Relaxed structures from a DFT study of K on Cd's site in CdS (P63mc)

They can include metastable forms and reference structures, such as a clean host or a free molecule. Learned potentials proposed many of the starting structures, and made any amorphous part.

A periodic cell (Cd23KS24, charge -1), relaxed in r2SCAN+rVV10:
48
Lattice="8.2872 0 -6.7361 -4.1436 7.1769 -6.7361 4.1436 7.1769 6.7361" pbc="T T T"
Cd 4.168 4.825 -10.089
Cd 2.064 8.393 -10.013
Cd 6.231 8.367 -10.041
S 4.157 4.789 -7.558
S 2.084 8.325 -7.486
S 6.242 8.357 -7.509
K 8.226 2.171 -6.758
Cd 4.154 9.515 -6.769
Cd 2.056 5.932 -6.736
Cd 6.244 5.97 -6.69
Cd 0.03 9.556 -6.679
Cd 6.161 13.106 -6.681
S 4.197 2.414 -4.259
S -2.079 6.012 -4.252
S 2.107 5.983 -4.204
S 6.247 5.994 -4.156
S 0.013 9.571 -4.151
S 4.172 9.567 -4.21
S 8.281 9.623 -4.222
S 6.215 13.179 -4.154
S 8.297 2.415 -3.872
Cd 4.175 4.776 -3.365
Cd -0.005 4.85 -3.38
Cd 2.112 8.379 -3.376
Cd 6.245 8.394 -3.357
Cd 4.141 11.947 -3.372
Cd 8.336 4.827 -3.289
S 2.399 1.021 -0.989
S 9.964 8.125 -1.026
S -0.02 4.916 -0.905
S 8.244 4.731 -0.758
S 4.121 4.755 -0.834
S 6.131 8.337 -0.827
S 2.064 8.404 -0.839
S 4.173 11.877 -0.838
S -0.024 11.981 -0.829
Cd 2.038 5.988 -0.073
Cd 8.216 9.557 -0.052
Cd 2.109 13.112 -0.054
Cd 6.187 5.946 -0.014
Cd -0.004 9.589 -0.012
Cd 4.121 9.53 0.054
S 2.084 5.965 2.464
S 6.213 5.953 2.517
S 4.162 9.587 2.58
Cd 2.056 8.357 3.275
Cd 6.285 8.369 3.291
Cd 4.13 4.807 3.369

A periodic cell (Cd23KS24, charge +1), relaxed in r2SCAN+rVV10 with forces of up to 0.16 eV/Å left:
48
Lattice="8.2872 0 -6.7361 -4.1436 7.1769 -6.7361 4.1436 7.1769 6.7361" pbc="T T T"
Cd 6.229 8.2 -9.822
S 4.113 4.828 -7.589
S 1.994 8.306 -7.564
S 6.26 8.258 -7.323
Cd 4.165 9.671 -7.127
Cd 1.999 5.96 -6.707
Cd 6.424 13.223 -6.745
Cd 3.655 2.641 -6.582
Cd 6.248 5.833 -6.644
Cd 0.449 9.844 -6.557
Cd 8.344 9.395 -6.536
S 4.102 9.61 -4.451
S -2.131 6.019 -4.324
S 4.066 2.322 -4.157
S 2.06 5.979 -4.204
S -0.128 9.503 -4.188
S 6.258 13.165 -4.225
S 6.166 5.951 -4.126
S 8.396 9.482 -4.011
Cd 6.13 8.42 -3.558
Cd 2.097 8.415 -3.513
Cd 4.142 11.959 -3.546
Cd 6.194 1.163 -3.399
Cd 4.095 4.749 -3.367
Cd -0.067 4.862 -3.404
Cd -0.071 11.921 -3.358
Cd 8.311 11.935 -3.398
S 8.292 2.469 -3.302
Cd 8.28 5.001 -3.173
S 1.13 0.837 -1.151
S 2.063 8.434 -0.98
S 6.146 8.393 -0.979
S 4.097 12.06 -0.991
S -0.055 4.785 -0.934
S 11.493 8.292 -0.916
S -0.091 11.665 -0.854
S 4.022 4.822 -0.832
S 8.34 5.063 -0.656
Cd 4.082 9.661 -0.205
Cd 1.894 6.112 -0.134
Cd 1.926 12.954 -0.113
Cd 6.115 6.053 -0.041
K 1.233 2.929 0.859
S 4.112 9.707 2.31
S 2.049 5.966 2.441
S 6.127 5.907 2.472
Cd 6.024 8.332 3.141
Cd 2.28 8.327 3.366

A periodic cell (Cd23KS24, charge +3), relaxed in r2SCAN+rVV10:
48
Lattice="8.2872 0 -6.7361 -4.1436 7.1769 -6.7361 4.1436 7.1769 6.7361" pbc="T T T"
Cd 1.972 8.111 -10.192
S 2.068 8.383 -7.716
S 4.302 4.727 -7.49
S 6.066 8.654 -7.465
Cd 2.242 6.042 -6.815
Cd 6.198 6.215 -6.71
Cd 0.016 9.492 -6.703
Cd 3.945 9.677 -6.681
Cd 4.05 2.416 -6.564
Cd 8.286 9.551 -6.631
Cd 6.167 12.822 -6.534
S 7.61 1.459 -5.531
S -2.261 6.018 -4.303
S 2.217 6.035 -4.297
S 6.175 5.939 -4.219
S 0.11 9.487 -4.182
S 4.155 9.566 -4.187
S 4.134 2.343 -4.063
S 8.338 9.452 -4.083
S 6.164 12.855 -4.031
Cd -0.011 4.957 -3.844
Cd 6.172 8.338 -3.365
Cd 4.132 4.744 -3.283
Cd 0.01 11.832 -3.311
Cd 8.343 11.838 -3.257
Cd 2.144 1.071 -3.171
Cd 8.304 5.31 -3.197
Cd 2.177 8.339 -3.246
Cd 4.012 11.86 -3.193
Cd -1.355 7.912 -2.94
S -0.035 6.004 -1.436
K -0.02 3.178 -1.02
S 4.091 4.731 -0.768
S 8.158 4.857 -0.795
S 6.283 8.345 -0.831
S -0.038 11.91 -0.809
S 2.081 1.155 -0.68
S 2.207 8.597 -0.714
S 4.23 12.017 -0.694
S 10.427 8.211 -0.267
Cd 2.12 6.134 -0.131
Cd 2.041 13.112 -0.082
Cd 6.085 6.01 0.112
Cd 4.341 9.642 0.08
S 2.133 5.862 2.433
S 6.177 5.934 2.619
S 4.298 9.616 2.656
Cd 2.22 8.311 2.877

A periodic cell (Cd23KS24, charge +3, atomic moments summing to 1.3 μB), relaxed in r2SCAN+rVV10:
48
Lattice="8.2872 0 -6.7361 -4.1436 7.1769 -6.7361 4.1436 7.1769 6.7361" pbc="T T T"
Cd 1.846 8.113 -10.083
Cd 4.277 4.641 -10
S 2.008 8.375 -7.626
S 4.405 4.694 -7.492
S 6.063 8.665 -7.452
Cd 2.326 6.01 -6.823
Cd -2.099 6.109 -6.84
Cd 6.268 6.241 -6.69
Cd 8.306 9.566 -6.69
Cd -0.07 9.478 -6.645
Cd 3.904 9.642 -6.641
Cd 3.971 2.434 -6.526
Cd 6.199 12.562 -6.444
S 7.551 1.272 -5.578
S -2.212 6.028 -4.315
S 2.318 6.068 -4.294
S 6.251 5.914 -4.209
S 0.12 9.493 -4.126
S 8.356 9.454 -4.122
S 4.158 9.585 -4.141
S 4.093 2.377 -4.046
S 6.235 12.886 -3.964
Cd 0.086 5.018 -3.917
Cd 6.2 8.334 -3.424
Cd 0.047 11.867 -3.326
Cd 4.203 4.772 -3.24
Cd 2.18 8.341 -3.187
Cd 2.068 1.149 -3.141
Cd 8.377 5.316 -3.148
Cd 4.049 11.874 -3.146
Cd -1.435 7.96 -2.957
S -0.013 5.98 -1.472
K -0.505 3.154 -1.216
S 6.288 8.344 -0.874
S 8.163 4.846 -0.753
S 0.029 11.946 -0.815
S 4.196 4.718 -0.736
S 4.23 12.11 -0.651
S 1.874 1.36 -0.641
S 2.24 8.526 -0.63
Cd 2.12 5.973 -0.216
S 10.334 8.049 -0.212
Cd 4.369 9.698 -0.002
Cd 6.123 6.062 0.177
S 2.151 5.793 2.374
Cd 2.234 8.273 2.512
S 4.282 9.657 2.581
S 6.229 5.993 2.682

A periodic cell (Cd23KS24, charge +2, atomic moments summing to 0.7 μB), relaxed in r2SCAN+rVV10:
48
Lattice="8.2872 0 -6.7361 -4.1436 7.1769 -6.7361 4.1436 7.1769 6.7361" pbc="T T T"
Cd 4.128 4.803 -10.095
Cd 6.012 8.41 -9.972
S 4.103 4.858 -7.561
S 2.218 8.364 -7.629
S 6.21 8.267 -7.492
Cd 2.027 6.047 -6.667
Cd 4.27 9.63 -6.74
Cd 6.283 13.001 -6.681
Cd 6.233 5.879 -6.637
Cd 8.272 9.338 -6.591
Cd 3.7 2.715 -6.477
Cd 0.84 9.965 -6.472
S 8.22 2.449 -4.224
S 2.052 6.004 -4.167
S -2.149 6.071 -4.216
S -0.088 9.503 -4.218
S 4.09 9.624 -4.203
S 6.208 13.189 -4.198
S 6.17 5.993 -4.119
S 8.3 9.556 -4.07
S 4.054 2.379 -4.047
Cd 6.244 1.228 -3.438
Cd 2.042 8.388 -3.366
Cd 6.156 8.4 -3.408
Cd -0.07 11.901 -3.37
Cd 4.122 12.021 -3.42
Cd 4.106 4.83 -3.307
Cd 8.232 4.772 -3.325
Cd -0.072 4.969 -3.27
S 0.87 0.509 -1.352
S 11.374 8.09 -1.052
S 2.099 8.424 -0.853
S 6.199 8.427 -0.852
S -0.116 11.632 -0.853
S 4.09 12.143 -0.892
S -0.054 4.744 -0.81
S 4.046 4.835 -0.768
S 8.26 4.875 -0.786
Cd 4.118 9.72 -0.162
Cd 1.891 6.101 -0.01
Cd 6.162 6.058 -0.031
Cd 1.888 12.783 0.09
K 1.765 2.773 0.31
S 4.075 9.821 2.366
S 6.131 5.939 2.503
S 2.032 5.972 2.548
Cd 5.998 8.398 3
Cd 2.174 8.407 3.154

A periodic cell (Cd23KS24, charge -1), relaxed in r2SCAN+rVV10:
48
Lattice="8.2872 0 -6.7361 -4.1436 7.1769 -6.7361 4.1436 7.1769 6.7361" pbc="T T T"
Cd 4.174 4.793 -10.134
Cd 2.118 8.388 -10.106
S 4.167 4.776 -7.6
S 2.116 8.336 -7.574
S 6.224 8.39 -7.591
Cd 2.087 5.959 -6.782
Cd 4.156 9.536 -6.777
Cd 6.22 6.014 -6.75
Cd 0.058 9.546 -6.747
Cd 6.172 13.088 -6.742
S 4.202 2.405 -4.279
S -2.07 5.988 -4.277
S 2.136 5.989 -4.254
S 8.28 9.596 -4.276
S 6.262 5.987 -4.213
S 0.038 9.555 -4.213
S 4.184 9.563 -4.238
S 6.234 13.162 -4.212
S 8.316 2.392 -4.088
Cd 4.192 4.772 -3.405
Cd 8.34 4.773 -3.384
Cd 0.025 4.854 -3.432
Cd -2.062 8.374 -3.39
Cd 2.123 8.373 -3.396
Cd 6.253 8.374 -3.381
Cd 4.169 11.945 -3.394
S 2.388 1.012 -0.992
S 0.009 5.078 -0.97
S 9.949 8.121 -1.044
S 4.142 4.756 -0.874
S 6.122 8.341 -0.853
S 2.096 8.438 -0.863
S 4.198 11.891 -0.861
S -0.006 11.975 -0.877
S 8.255 4.724 -0.847
K -0.076 2.301 -0.254
Cd 6.216 5.946 -0.061
Cd 2.099 6.031 -0.089
Cd -0.008 9.58 -0.07
Cd 8.202 9.553 -0.063
Cd 2.118 13.096 -0.07
Cd 4.138 9.561 0.068
S 2.107 5.95 2.438
S 6.242 5.943 2.472
S 4.17 9.571 2.591
Cd 4.163 4.782 3.322
Cd 2.042 8.333 3.258
Cd 6.308 8.342 3.286

A periodic cell (Cd23KS24, charge -1), relaxed in r2SCAN+rVV10:
48
Lattice="8.2872 0 -6.7361 -4.1436 7.1769 -6.7361 4.1436 7.1769 6.7361" pbc="T T T"
Cd 4.146 4.8 -10.115
Cd 6.182 8.396 -10.126
S 4.149 4.786 -7.579
S 2.128 8.357 -7.584
S 6.193 8.419 -7.585
Cd 2.077 5.993 -6.77
Cd 8.26 9.563 -6.771
Cd 6.177 6.047 -6.723
Cd 0.079 9.548 -6.721
Cd 4.142 9.561 -6.727
Cd 6.153 13.077 -6.72
S 4.185 2.424 -4.246
S 8.299 2.402 -4.19
S -2.099 5.999 -4.245
S 2.12 6.011 -4.236
S 6.24 6.006 -4.189
S 0.019 9.556 -4.188
S 4.155 9.577 -4.196
S 8.255 9.598 -4.237
S 6.204 13.167 -4.188
Cd 6.267 1.232 -3.388
Cd 8.31 4.749 -3.388
Cd 4.17 4.795 -3.381
Cd 0.009 4.882 -3.411
Cd 10.292 8.334 -3.419
Cd 0.008 11.955 -3.379
Cd 2.097 8.381 -3.336
Cd 6.221 8.389 -3.333
Cd 4.149 11.959 -3.337
S 2.437 0.981 -0.963
S -0.009 5.199 -0.959
S 9.954 8.132 -0.978
S 8.234 4.731 -0.848
S 4.131 4.76 -0.846
S 6.111 8.353 -0.808
S 2.098 8.453 -0.81
S 4.19 11.894 -0.81
S -0.022 11.962 -0.844
K -0.026 2.372 -0.402
Cd 2.108 6.038 -0.033
Cd 6.208 5.953 -0.034
Cd 8.2 9.568 -0.029
Cd 2.092 13.085 -0.03
Cd 4.134 9.571 0.139
S 6.225 5.944 2.501
S 2.093 5.953 2.488
S 4.152 9.578 2.669
Cd 6.307 8.339 3.322

A periodic cell (Cd23KS24, charge +1), relaxed in r2SCAN+rVV10 with forces of up to 0.10 eV/Å left:
48
Lattice="8.2872 0 -6.7361 -4.1436 7.1769 -6.7361 4.1436 7.1769 6.7361" pbc="T T T"
Cd 6.047 8.303 -9.964
S 4.103 4.807 -7.579
S 2.211 8.364 -7.625
S 6.228 8.274 -7.468
Cd 4.275 9.669 -6.806
Cd 6.329 13.17 -6.78
Cd 6.221 5.87 -6.658
Cd 2.032 6.029 -6.71
Cd 8.296 9.369 -6.577
Cd 3.696 2.661 -6.471
Cd 0.757 9.927 -6.507
S -2.142 6.005 -4.266
S 4.112 9.599 -4.254
S 2.063 5.959 -4.205
S -0.087 9.474 -4.22
S 6.222 13.132 -4.243
S 6.167 5.95 -4.134
S 8.357 9.479 -4.056
S 4 2.3 -4.042
S 8.215 2.409 -4.041
Cd 6.197 1.158 -3.453
Cd 2.064 8.355 -3.435
Cd 6.172 8.374 -3.448
Cd -0.062 11.891 -3.358
Cd 8.281 11.919 -3.395
Cd 4.127 11.995 -3.445
Cd 4.107 4.756 -3.34
Cd 8.256 4.784 -3.298
Cd -0.069 4.873 -3.347
S 0.946 0.779 -1.137
S -0.035 4.855 -0.88
S 11.32 8.273 -0.908
S 6.174 8.427 -0.889
S 2.103 8.491 -0.925
S -0.13 11.648 -0.855
S 4.068 12.162 -0.91
S 4.049 4.832 -0.803
S 8.292 4.93 -0.769
Cd 4.116 9.75 -0.153
Cd 1.92 6.187 -0.071
Cd 6.156 6.061 -0.045
Cd 1.84 12.96 -0.03
K 1.692 3.022 0.541
S 4.057 9.719 2.357
S 2.041 5.932 2.475
S 6.133 5.893 2.469
Cd 5.934 8.302 3.186
Cd 2.21 8.306 3.373

A periodic cell (Cd47KS48, charge +1), relaxed in r2SCAN+rVV10:
96
Lattice="0 0 13.4722 12.4308 7.1769 0 0 14.3539 0" pbc="T T T"
Cd 4.171 9.668 0.018
Cd 8.431 16.871 0
Cd 6.195 6.027 0.076
Cd 6.254 13.21 0.088
Cd 12.403 16.553 0.073
Cd 7.905 9.789 0.171
Cd 4.813 17 0.196
K 1.451 3.004 0.812
S 2.056 5.923 2.439
S 10.368 20.296 2.435
S 4.186 9.526 2.536
S 2.067 13.123 2.462
S 10.327 13.147 2.518
S 8.233 16.763 2.522
S 6.191 5.95 2.593
S 0.004 9.497 2.586
S 8.311 9.522 2.579
S 6.239 13.144 2.601
S 4.097 16.681 2.559
S 0.021 2.4 3.297
Cd 2.108 8.301 3.338
Cd 4.13 11.925 3.322
Cd 10.295 15.539 3.346
Cd 12.421 19.103 3.321
Cd 4.097 4.76 3.403
Cd 10.352 8.249 3.417
Cd 8.318 11.928 3.436
Cd 8.318 19.15 3.38
Cd 6.235 8.34 3.464
Cd 12.393 12.115 3.508
Cd 6.213 15.534 3.454
Cd 2.098 15.362 3.594
S 4.153 4.737 5.93
S 2.129 8.357 5.87
S 4.175 11.939 5.856
S 10.328 15.536 5.875
S 8.315 19.137 5.911
S 12.425 19.098 5.86
S 0.019 4.935 6.016
S 10.27 8.267 5.959
S 6.24 8.361 5.98
S 8.293 11.893 5.961
S 6.231 15.553 5.968
S 2.173 15.447 6.095
Cd 12.413 9.582 6.287
Cd 0.013 9.505 6.632
Cd 6.234 5.946 6.734
Cd 4.157 9.582 6.738
Cd 6.221 13.136 6.717
Cd 2.144 6.012 6.812
Cd 2.079 13.012 6.754
Cd 10.309 13.18 6.794
Cd 8.319 16.764 6.76
Cd 10.397 20.266 6.83
Cd 8.316 9.527 6.888
Cd 4.183 16.748 6.871
S 12.391 9.687 8.945
S 0.006 9.499 9.181
S 6.215 5.929 9.281
S 2.142 5.991 9.328
S 4.194 9.592 9.275
S 2.088 13.052 9.273
S 6.24 13.129 9.262
S 10.328 13.165 9.303
S 8.308 16.78 9.294
S 8.386 9.48 9.436
S 4.09 16.672 9.424
S 10.416 20.322 9.352
Cd 1.859 1.156 9.789
Cd 0.014 4.786 10.042
Cd 6.226 8.328 10.044
Cd 6.254 15.522 10.03
Cd 4.163 4.733 10.141
Cd 8.31 4.814 10.129
Cd 2.103 8.405 10.051
Cd 10.588 8.391 10.109
Cd 0.03 11.848 10.091
Cd 8.294 11.916 10.078
Cd 4.188 11.966 10.146
Cd 10.377 15.552 10.102
S 1.082 0.849 12.293
S 0.019 4.841 12.537
S 11.45 8.313 12.582
S 6.189 8.367 12.605
S 2.14 8.509 12.585
S 8.283 11.983 12.632
S 6.401 15.537 12.588
S 10.334 15.492 12.637
S 12.368 18.874 12.61
S 4.106 4.803 12.703
S 8.312 4.923 12.678
S 4.153 12.083 12.684
Cd 1.972 6.159 13.333
Cd 1.913 13.011 13.393
Cd 10.506 20.381 13.356
Cd 10.426 13.087 13.455

A periodic cell (Cd47KS48, charge +1), relaxed in r2SCAN+rVV10:
96
Lattice="0 0 13.4722 12.4308 7.1769 0 0 14.3539 0" pbc="T T T"
Cd 4.176 9.713 0.027
Cd 10.394 13.09 0.027
Cd 8.468 16.863 0.007
Cd 6.191 6.093 0.066
Cd 6.225 13.221 0.076
Cd 12.414 16.55 0.061
Cd 7.952 9.814 0.202
Cd 4.989 17.11 0.295
K 1.759 3.059 0.596
S 2.036 5.914 2.468
S 4.137 9.532 2.543
S 2.039 13.138 2.5
S 8.207 16.744 2.53
S 10.324 20.279 2.463
S 6.16 5.953 2.585
S 8.275 9.506 2.613
S 6.207 13.13 2.591
S 10.296 13.138 2.551
S 4.106 16.682 2.587
S 12.416 16.67 2.573
S 12.361 9.524 2.699
Cd 4.1 11.931 3.35
Cd 12.396 19.095 3.317
Cd 4.082 4.76 3.427
Cd 8.269 4.779 3.383
Cd 2.072 8.29 3.366
Cd 10.364 8.258 3.411
Cd 8.277 11.919 3.447
Cd 12.363 11.933 3.379
Cd 10.286 15.536 3.354
Cd 6.18 8.338 3.465
Cd 1.933 15.464 3.5
Cd 6.198 15.502 3.489
S 8.266 4.789 5.914
S 10.3 8.31 5.935
S 2.086 8.35 5.895
S 4.129 11.954 5.881
S 12.42 12.03 5.902
S 10.299 15.535 5.884
S 12.387 19.099 5.855
S 4.115 4.732 5.951
S 6.2 8.355 5.983
S 8.257 11.903 5.971
S 2.072 15.499 6.004
S 6.184 15.549 6.002
Cd 12.379 9.6 6.551
Cd 2.026 13.066 6.723
Cd 10.325 13.155 6.74
Cd 12.406 16.696 6.652
Cd 6.184 5.944 6.761
Cd 2.07 5.979 6.777
Cd 8.29 9.52 6.842
Cd 4.118 9.586 6.75
Cd 6.186 13.13 6.759
Cd 8.283 16.766 6.762
Cd 10.355 20.285 6.785
Cd 4.105 2.37 6.863
S 12.353 9.724 9.092
S 12.404 16.693 9.193
S 6.184 5.942 9.305
S 2.106 5.988 9.302
S 4.159 9.612 9.284
S 2.047 13.081 9.252
S 6.213 13.14 9.297
S 10.313 13.167 9.263
S 8.276 16.788 9.296
S 10.377 20.328 9.311
S 8.347 9.486 9.393
S 4.032 16.67 9.421
Cd 1.818 1.154 9.886
Cd 2.068 8.4 10.029
Cd 6.194 8.35 10.05
Cd 6.214 15.548 10.037
Cd 4.128 4.739 10.144
Cd 8.29 4.819 10.136
Cd 10.503 8.372 10.132
Cd 8.286 11.915 10.066
Cd 12.413 12.044 10.131
Cd 10.34 15.545 10.093
Cd 12.421 19.052 10.09
Cd 4.138 11.988 10.153
S 0.949 0.821 12.341
S 0.02 4.876 12.608
S 11.318 8.301 12.589
S 6.207 8.427 12.613
S 2.159 8.538 12.568
S 8.268 11.999 12.621
S 10.346 15.477 12.626
S 6.417 15.552 12.592
S 12.312 18.871 12.605
S 4.119 4.833 12.707
S 8.274 4.91 12.68
S 4.098 12.126 12.688
Cd 1.979 6.221 13.383
Cd 10.449 20.368 13.39
Cd 1.839 12.999 13.45

A periodic cell (Cd47KS48, charge -1), relaxed in r2SCAN+rVV10:
96
Lattice="0 0 13.4722 12.4308 7.1769 0 0 14.3539 0" pbc="T T T"
Cd 8.21 9.555 0
Cd 4.188 16.73 0.005
Cd 8.286 16.693 0.047
Cd 12.418 16.755 0.004
Cd 4.096 9.53 0.053
S 2.064 5.988 2.539
S 6.216 5.979 2.536
S 10.347 5.993 2.541
S 0 9.571 2.543
S 8.29 9.56 2.542
S 2.084 13.17 2.531
S 6.214 13.155 2.539
S 10.368 13.168 2.545
S 4.15 16.738 2.548
S 4.136 9.566 2.579
S 8.292 16.742 2.574
S 0.004 2.396 2.842
Cd 4.135 4.785 3.344
Cd 0.003 11.977 3.33
Cd 8.297 11.96 3.343
Cd 0.001 4.802 3.425
Cd 8.285 4.791 3.371
Cd 2.06 8.365 3.384
Cd 6.222 8.368 3.366
Cd 10.351 8.373 3.443
Cd 4.141 11.971 3.372
Cd 2.089 15.547 3.434
Cd 6.214 15.543 3.376
Cd 10.369 15.547 3.388
S 4.147 4.793 5.883
S 2.061 8.376 5.918
S 6.2 8.356 5.9
S 4.151 11.948 5.906
S 8.278 11.971 5.881
S 6.223 15.53 5.908
S 10.36 15.558 5.919
S 8.265 19.124 5.904
S 12.43 19.124 5.869
S 10.324 8.353 5.982
S 12.426 11.992 5.969
S 2.099 15.526 5.975
Cd -0.001 2.39 6.701
Cd 4.171 2.408 6.718
Cd 4.139 9.558 6.737
Cd 8.249 9.587 6.723
Cd 2.066 13.118 6.732
Cd 10.333 13.164 6.745
Cd 8.281 16.738 6.747
Cd 10.355 20.291 6.713
Cd 2.091 5.984 6.753
Cd 6.209 5.975 6.758
Cd 6.212 13.144 6.756
Cd 12.428 16.753 6.758
S 4.181 2.435 9.241
S 8.248 9.613 9.242
S 10.373 20.284 9.234
S 0.002 2.392 9.266
S 2.102 5.988 9.275
S 6.225 5.991 9.29
S 0.002 9.565 9.289
S 4.147 9.565 9.268
S 2.063 13.113 9.253
S 6.206 13.163 9.287
S 10.329 13.163 9.269
S 8.285 16.745 9.273
Cd 10.326 8.357 9.99
Cd 2.111 15.539 10.014
Cd 4.155 4.796 10.15
Cd 8.3 4.791 10.12
Cd 2.08 8.373 10.113
Cd 6.226 8.386 10.128
Cd 0 11.957 10.146
Cd 4.137 11.956 10.114
Cd 8.278 11.973 10.148
Cd 12.429 11.987 10.079
Cd 10.355 15.545 10.11
Cd 6.205 15.56 10.118
S 9.952 8.145 12.438
S 2.383 15.375 12.479
S 2.047 8.396 12.643
S 4.18 11.879 12.643
S 12.422 12.14 12.558
S 6.258 15.512 12.648
S 10.354 15.578 12.641
S 8.226 19.049 12.649
S 4.128 4.782 12.679
S 6.127 8.352 12.654
S 8.295 11.959 12.677
S 12.424 19.157 12.679
K 12.361 9.382 13.421
Cd 2.041 5.997 13.465
Cd 6.218 5.974 13.467
Cd 2.13 13.12 13.455
Cd 6.199 13.135 13.47
Cd 10.379 13.184 13.469
Cd 10.283 20.28 13.47

A periodic cell (Cd47KS48, charge -1), relaxed in r2SCAN+rVV10:
96
Lattice="0 0 13.4722 12.4308 7.1769 0 0 14.3539 0" pbc="T T T"
Cd 10.345 13.212 0.007
Cd 4.189 16.732 0.011
Cd 8.269 16.721 0.042
Cd 10.288 20.271 0.012
Cd 4.107 9.563 0.05
S 2.071 5.994 2.538
S 6.215 5.982 2.528
S 10.35 5.991 2.549
S 8.287 9.563 2.538
S 2.081 13.164 2.536
S 6.217 13.158 2.533
S 10.368 13.165 2.55
S 12.428 16.75 2.531
S 4.141 9.573 2.575
S 4.15 16.742 2.554
S 8.289 16.745 2.57
S 0.006 2.401 2.678
Cd 4.136 4.789 3.348
Cd 0.004 11.973 3.335
Cd 8.295 11.957 3.343
Cd 2.055 1.208 3.394
Cd 0.012 4.772 3.393
Cd 8.282 4.792 3.365
Cd 2.06 8.371 3.369
Cd 6.224 8.369 3.362
Cd 10.383 8.397 3.398
Cd 4.143 11.976 3.368
Cd 6.213 15.544 3.372
Cd 10.366 15.548 3.373
S 0.004 4.805 5.946
S 4.151 4.798 5.885
S 8.268 4.781 5.899
S 2.065 8.389 5.904
S 6.204 8.366 5.896
S 10.346 8.375 5.948
S 0.006 11.956 5.873
S 4.158 11.965 5.902
S 8.28 11.975 5.88
S 2.083 15.547 5.946
S 6.228 15.544 5.907
S 10.361 15.57 5.908
Cd 4.161 2.406 6.714
Cd 2.087 5.997 6.731
Cd -0.001 9.581 6.748
Cd 4.143 9.574 6.729
Cd 8.264 9.586 6.711
Cd 2.073 13.145 6.72
Cd 10.348 13.172 6.717
Cd 8.287 16.75 6.747
Cd 10.358 20.316 6.692
Cd 0.003 2.4 6.765
Cd 6.212 5.984 6.753
Cd 6.22 13.159 6.753
S 4.181 2.429 9.237
S 8.248 9.612 9.232
S 2.065 13.121 9.244
S 10.323 13.178 9.242
S 10.37 20.289 9.218
S 0.004 2.4 9.317
S 2.115 6.002 9.254
S 6.231 5.995 9.285
S 0 9.566 9.28
S 4.148 9.574 9.257
S 6.207 13.172 9.285
S 8.287 16.756 9.272
Cd 10.311 8.348 10.006
Cd 0.001 4.849 10.064
Cd 4.16 4.795 10.128
Cd 8.304 4.797 10.123
Cd 2.082 8.383 10.11
Cd 6.221 8.39 10.12
Cd 4.139 11.961 10.112
Cd 8.282 11.975 10.128
Cd 2.127 15.531 10.05
Cd 6.215 15.566 10.121
Cd 10.354 15.552 10.113
Cd 12.429 19.139 10.123
S 9.922 8.128 12.449
S 12.423 12.275 12.533
S 2.371 15.375 12.514
S 2.058 8.434 12.635
S 6.111 8.354 12.642
S 4.181 11.904 12.637
S 6.257 15.521 12.644
S 10.332 15.604 12.639
S 8.22 19.065 12.645
S 4.126 4.777 12.662
S 8.292 11.957 12.663
S 12.416 19.157 12.66
K 12.331 9.485 13.231
Cd 2.077 6.038 13.46
Cd 6.206 5.977 13.459
Cd 8.185 9.557 13.468
Cd 2.111 13.109 13.461
Cd 6.206 13.145 13.465
Cd 12.409 16.757 13.463

A periodic cell (Cd47KS48, charge -1), relaxed in r2SCAN+rVV10:
96
Lattice="0 0 13.4722 12.4308 7.1769 0 0 14.3539 0" pbc="T T T"
Cd 2.087 6.039 0.025
Cd 8.21 9.555 0.022
Cd 2.113 13.107 0.022
Cd 10.336 13.216 0.02
Cd 4.197 16.737 0.022
Cd 10.311 20.28 0.022
Cd 4.126 9.564 0.053
Cd 8.273 16.738 0.053
S 6.216 5.984 2.518
S 0.002 9.566 2.52
S 6.212 13.16 2.519
S 0 2.393 2.611
S 2.062 5.987 2.56
S 10.351 5.99 2.56
S 4.142 9.569 2.575
S 8.288 9.558 2.558
S 2.083 13.165 2.558
S 10.369 13.163 2.559
S 4.143 16.738 2.56
S 8.288 16.747 2.579
Cd 4.147 4.787 3.34
Cd 0.001 11.96 3.337
Cd 8.284 11.964 3.338
Cd 2.035 1.219 3.394
Cd 0 4.743 3.394
Cd 8.278 4.797 3.373
Cd 2.059 8.377 3.378
Cd 6.218 8.361 3.375
Cd 10.396 8.397 3.397
Cd 4.154 11.971 3.375
Cd 6.212 15.54 3.376
Cd 10.373 15.553 3.376
S 2.071 1.196 5.942
S 4.152 4.795 5.879
S 8.26 4.783 5.907
S 2.059 8.394 5.912
S 6.197 8.357 5.909
S 10.353 8.375 5.943
S 4.161 11.96 5.91
S 8.27 11.972 5.877
S 12.427 11.966 5.942
S 6.225 15.536 5.911
S 10.361 15.572 5.911
S 12.426 19.124 5.876
Cd 4.159 2.406 6.703
Cd 2.086 5.994 6.711
Cd 4.139 9.571 6.745
Cd 8.262 9.582 6.705
Cd 2.066 13.136 6.709
Cd 10.336 13.17 6.703
Cd 10.353 20.315 6.698
Cd 6.203 5.977 6.778
Cd 12.429 9.572 6.782
Cd 6.22 13.155 6.778
Cd 8.282 16.75 6.752
Cd 12.424 16.757 6.777
S 4.173 2.429 9.233
S 2.119 5.99 9.236
S 8.255 9.61 9.229
S 2.056 13.115 9.234
S 10.316 13.169 9.233
S 10.374 20.289 9.227
S 0 2.394 9.343
S 6.227 5.989 9.305
S 0.001 9.557 9.304
S 4.146 9.571 9.272
S 6.205 13.168 9.305
S 8.288 16.75 9.277
Cd 0.001 4.854 10.048
Cd 10.3 8.34 10.029
Cd 2.129 15.519 10.044
Cd 4.152 4.788 10.145
Cd 2.086 8.359 10.116
Cd 6.228 8.394 10.119
Cd 4.125 11.963 10.117
Cd 8.284 11.97 10.144
Cd 10.35 15.533 10.119
Cd 6.205 15.573 10.119
Cd 8.31 19.144 10.123
Cd 12.429 19.133 10.145
S 9.972 8.151 12.485
S 12.426 12.355 12.51
S 2.417 15.347 12.505
S 2.085 8.428 12.642
S 6.135 8.367 12.643
S 4.176 11.902 12.642
S 6.266 15.536 12.644
S 10.327 15.608 12.644
S 8.24 19.081 12.647
S 4.129 4.781 12.675
S 8.294 11.954 12.673
S 12.428 19.15 12.674
K 12.404 9.549 13.147
Cd 6.22 5.989 13.447
Cd 6.199 13.154 13.448
Cd 12.423 16.736 13.45
